DFT results

With PBEsol, we obtain for Ga<sub>4</sub>AlP<sub>3</sub>Sb<sub>2</sub> (#160) (remark: without LO-TO splitting) a highest-frequency Γ mode without LO–TO splitting of 429 cm-1. With PET-OMat-S (machine-learned potential), we obtain for ω-iron (#191) (remark: without LO-TO splitting) a highest-frequency Γ mode without LO–TO splitting of 293 cm-1. With rVV10, we obtain for 1T-TaS2 (P-3m1) (+3.6% uniaxial strain along [11-20], other dimensions held) (remark: without LO-TO splitting) a highest-frequency Γ mode without LO–TO splitting of 351 cm-1. Experiment gives unstrained TaS2 (2H, P63/mmc) a highest zone-centre phonon of 404 cm⁻¹ (single crystal, 300 K, Raman spectroscopy). Calculations on Sn2Ge2SSe3 (R3m) (-0.75% uniaxial strain along [11-20]) with PBEsol (remark: doubtful: it relaxed to a cell whose proportions differ from the given one's by over 8%; without LO-TO splitting) yield a highest-frequency Γ mode without LO–TO splitting of 219 cm-1. Calculations on Zn<sub>2</sub>MoO<sub>5</sub> (#5) (under 6 GPa pressure) with r2SCAN (remark: without LO-TO splitting) yield a highest-frequency Γ mode without LO–TO splitting of 848 cm-1. Calculations on YRhTe (#216) with vdW-DF3-opt1 (remark: without LO-TO splitting) yield a highest-frequency Γ mode without LO–TO splitting of 186 cm-1. With HSE12s, we obtain for TaRhNiCu (#119) (remark: without LO-TO splitting) a highest-frequency Γ mode without LO–TO splitting of 237 cm-1. With r²SCAN+D3(BJ), we obtain for 3R-MoSSe (R3m) (at 6 GPa) (remark: without LO-TO splitting) a highest-frequency Γ mode without LO–TO splitting of 455 cm-1. In experiments on MoSSe (P3m1), the highest zone-centre phonon is 442 cm⁻¹ (film, 1 layer, 10 K, Raman). With HSE06, we obtain for V<sub>6</sub>RhNi (#200) (remark: without LO-TO splitting) a highest-frequency Γ mode without LO–TO splitting of 325 cm-1. With r2SCAN, we obtain for Ga<sub>9</sub>NAs<sub>8</sub> (#157) (+2.4% (10-10) biaxial strain, out-of-plane dimension fixed) (remark: doubtful: differences from other cells or methods may come from unequal k-meshes, smearings or other settings; without LO-TO splitting) a highest-frequency Γ mode without LO–TO splitting of 441 cm-1. Calculations on Mg<sub>8</sub>Cu<sub>2</sub>AlZn (#89) ([001] axis strained uniaxially by -0.5%) with PBEsol (remark: without LO-TO splitting) yield a highest-frequency Γ mode without LO–TO splitting of 304 cm-1. Calculations on MnP-type nickel monosilicide (+2% (100) biaxial strain, out-of-plane dimension fixed) with r2SCAN (remark: without LO-TO splitting) yield a highest-frequency Γ mode without LO–TO splitting of 390 cm-1. Experimentally, NiSi (Pnma) has a highest zone-centre phonon of 398 cm⁻¹ (film, Raman scattering at room temperature). With r²SCAN+D3(BJ), we obtain for Al<sub>3</sub>GaP<sub>2</sub>As<sub>2</sub> (#38) ([100] axis strained uniaxially by +0.8%) (remark: without LO-TO splitting) a highest-frequency Γ mode without LO–TO splitting of 429 cm-1. Calculations on AuInSn (#186) with PBEsol (remark: without LO-TO splitting) yield a highest-frequency Γ mode without LO–TO splitting of 129 cm-1. With PBEsol, we obtain for AuAs (#11) (same cell size and shape as AuSb) (remark: without LO-TO splitting) a highest-frequency Γ mode without LO–TO splitting of 161 cm-1. Calculations on InAl<sub>2</sub>NAs<sub>2</sub> (#156) (biaxial ε<sub>∥</sub> = -0.5%, (0001) plane) with r2SCAN (remark: without LO-TO splitting) yield a highest-frequency Γ mode without LO–TO splitting of 695 cm-1. With PET-OMat-S (machine-learned potential), we obtain for GaAlN2 (P4/mmm) (remark: without LO-TO splitting) a highest-frequency Γ mode without LO–TO splitting of 628 cm-1. With PBEsol, we obtain for SrCa<sub>2</sub>As<sub>2</sub> (#164) (biaxial ε<sub>∥</sub> = -1.2%, (0001) plane) (remark: without LO-TO splitting) a highest-frequency Γ mode without LO–TO splitting of 222 cm-1. With PBEsol, we obtain for LaFeF<sub>6</sub> (#225) (+1.6% (110) biaxial strain, out-of-plane dimension fixed) (remark: without LO-TO splitting) a highest-frequency Γ mode without LO–TO splitting of 563 cm-1. With r2SCAN, we obtain for ZnAl<sub>2</sub>SiO<sub>6</sub> (#146) (remark: without LO-TO splitting) a highest-frequency Γ mode without LO–TO splitting of 768 cm-1. With PBEsol, we obtain for CsRb<sub>2</sub>SbF<sub>6</sub> (#146) (remark: without LO-TO splitting) a highest-frequency Γ mode without LO–TO splitting of 438 cm-1. Calculations on In<sub>4</sub>NAs<sub>3</sub> (#38) (biaxial ε<sub>∥</sub> = -2.25%, (001) plane) with MACE-MPA-0 (machine-learned potential) (remark: without LO-TO splitting) yield a highest-frequency Γ mode without LO–TO splitting of 414 cm-1. With HSE06, we obtain for Zn<sub>4</sub>OTe<sub>3</sub> (#215) (biaxial ε<sub>∥</sub> = +3%, (001) plane) (remark: without LO-TO splitting) a highest-frequency Γ mode without LO–TO splitting of 319 cm-1. Calculations on BaHf2O6Sr (Imm2) with PBEsol (remark: without LO-TO splitting) yield a highest-frequency Γ mode without LO–TO splitting of 804 cm-1.